As measured, CdSe (P63mc) has a volume of 28.05 Å³/atom (diffraction). With MACE-MPA-0 (machine-learned potential), we obtain for zinc-blende CdSe (space group F-43m) a V/N of 30 A^3/atom.